Within MACE-MPA-0 (machine-learned potential), NbWGe4 (C2/m) is found to have a lowest q = 0 optical phonon frequency ν_opt (minus sign if imaginary) of 113.2 cm^-1. Within hybrid DFT (HSE06), Cr4N (Fdd2) (remark: doubtful: it includes the strain energy of another functional's geometry) is found to have a formation enthalpy of 0.82 eV/atom. Lu substituting for Mg in geikielite (MgTiO3) (R-3) (1 in 8) was studied in SevenNet-0+D3(BJ) (machine-learned potential), where its ΔE_sub equals -1.82 eV. Within DFT (r2SCAN), Cd substituting for Ga in a sheet of GaSF (1 in 12) (remark: doubtful) is found to have an E_vac − E_VBM of 8.54 eV. Within DFT-PBEsol, Mg-site Ag in Mg4LaY (F-43m) (substitution level 1/32) is found to have a N(E) within ~0.4 eV of EF of 1.034 states/eV per atom. Within DFT-PBEsol, Hf2FeIn (P4/mmm) (remark: without LO-TO splitting) is found to have a highest-frequency Γ mode without LO–TO splitting of 199 cm^-1. Within DFT (r2SCAN), a neutral Ga monovacancy (site 6 of 6) in Ga6As5Sb (Pm) (periodic cell with 48 atoms) is found to have an average outward displacement of the defect's nearest neighbors of -0.261 Å and a displacement d_max of the most displaced host atom of 0.555 Å. Zn substituting for Cu in Sc3Cu3SiGe2 (P31m) (1 in 9) was studied in DFT (r2SCAN), where its N(E) within ~0.4 eV of EF equals 0.241 states/eV per atom. Within DFT-PBEsol, IrCuZn6 (Pmm2) is found to have a N(E) within ~0.4 eV of EF of 0.295 states/eV per atom. Within DFT (r2SCAN), the (100) surface of LaCo2P2 (P4/nmm) (6.0 Å film) (remark: doubtful) is found to have a N(E) within ~0.2 eV of EF of 0.495 states/eV per atom, a spin polarization near the Fermi level of -28.44 % and a highest spin magnetic moment among all atomic sites of 1.564 μB. Cd-site Ga in BeCd3Te4 (P-43m) (substitution level 1/12) was studied in DFT (LDA) (remark: doubtful: it includes the strain energy of another functional's geometry), where its ΔE_sub equals 0.90 eV. the Ti2NbSi6(001) surface (C222) (13.1 Å thick layer) was studied in r2SCAN+D3(BJ), where its surface energy equals 2.48 J m-2. the ordered GaAs0.8Sb0.2(100) surface (I-4m2) (8.1 Å thick layer) was studied in hybrid DFT (HSE06), where its ⟨dNN⟩ equals 2.464 Å, its distance between the top and bottom atomic planes of the slab equals 7.032 Å and its minimum nearest-neighbour distance equals 2.425 Å. Within DFT (LDA), the HfInSe2(11-20) surface (R3m) (3.6 Å thick layer) (remark: doubtful) is found to have a work function Φ of 4.25 eV. Within DFT-PBEsol, Mg-site Zn (4-fold site) in Mg3Nb6O11 (P-3m1) (substitution level 1/6) is found to have a ΔE_sub of 2.52 eV. Within DFT-PBEsol, the (010) surface plane of copper germanate (CuGeO3) (P2_1/c) (10.1 Å thick layer) is found to have an E_vac − E_VBM of 6.46 eV. Within DFT-PBEsol, the Zr2ZnIn(110) surface (P4/mmm) (4.3 Å thick layer) is found to have a N(E) within ~0.2 eV of EF of 1.801 states/eV per atom. Within DFT-PBEsol, ordered In0.8Ga0.2As (I-4) is found to have a formation enthalpy of -0.22 eV/atom. thortveitite-type In2Ge2O7 (C2/m) was studied in MACE-MPA-0 (machine-learned potential), where its volume per atom equals 13.5 A^3/atom. In experiments on it, the volume is 12.73 Å³/atom (300 K, diffraction). A neutral Ba monovacancy in BaGd2O4 (Fd-3m) (periodic cell with 28 atoms) was studied in DFT-PBEsol, where its total spin magnetic moment of the cell equals 54 μB and its highest spin magnetic moment among all atomic sites equals 6.814 μB. Within DFT (r2SCAN), Cl substituting for S (next to 2 Cd and 2 Zn) in Cd3Zn3S2Se4 (Pm) (1 in 4) is found to have a length of lattice vector a of 7.173 Å, a cell parameter along the b axis of 4.117 Å, a cell parameter along the c axis of 10.20 Å, a ⟨d⟩ from the doped site to its 4 NNs of 2.659 Å and a relative change in volume per atom of 2.437 %. Na2Li4W3O12 (P-1) was studied in vdW-DF3-opt2 (remark: doubtful: it includes the strain energy of another functional's geometry), where its energy relative to the composition-weighted average of Li2WO4 and Na2WO4 in their R-3 forms equals 11.16 meV/atom. A neutral Y vacancy in Y2CoNiB2N2 (P-4m2) (32-atom cell) was studied in optB86b-vdW, where its N(E) within ~0.4 eV of EF equals 0.243 states/eV per atom. A neutral Hf monovacancy (next to 4 Se and 2 Te) in a sheet of HfSeTe (27-atom supercell, elemental reference states) was studied in PET-OMat-S+D3(BJ) (machine-learned potential), where its formation energy E_f equals 4.96 eV. The (001) surface plane of cobalt phosphoselenide (CoPSe) (P2_13) (8.3 Å thick layer) was studied in DFT (LDA), where its EA equals 5.02 eV. Within DFT-PBEsol, Pd-site Au in CaMgPd2Si2 (P-3m1) (substitution level 1/18) is found to have a ΔE_sub of 0.47 eV. Within DFT (r2SCAN), WSi5C6 (P2) is found to have a length of lattice vector a of 4.423 Å, a cell parameter along the b axis of 4.440 Å and a cell parameter along the c axis of 7.029 Å. Within TPSS, a neutral Pd monovacancy in palladium trifluoride (PdF3) (R-3c) (32-atom cell, Pd-rich growth conditions) (remark: doubtful: it includes the strain energy of another functional's geometry) is found to have a formation energy E_f of 3.31 eV. Within AM05, the (11-20) surface of Ni2In3 (P-3m1) (8.7 Å film) is found to have a work function Φ of 4.13 eV. Within hybrid DFT (HSE06), the (10-10) surface of Ti6PtTe2 (P-62m) (12.5 Å film) is found to have a N(E) within ~0.2 eV of EF of 0.590 states/eV per atom. Within SevenNet-l3i5 (machine-learned potential), a neutral N monovacancy in TiMoCN (P6_3mc) (32-atom supercell, elemental reference states) is found to have a formation energy E_f of 1.78 eV. Within DFT (r2SCAN), a neutral Mn monovacancy (next to 4 Nb and 4 Ti) in Ti2NbMn3 (P4/mmm) (periodic cell with 24 atoms) (remark: doubtful) is found to have a N(E) within ~0.4 eV of EF of 0.760 states/eV per atom, a spin polarization near the Fermi level of -39.23 %, a total spin magnetic moment of the cell of 8.823 μB and a highest spin magnetic moment among all atomic sites of 3.208 μB.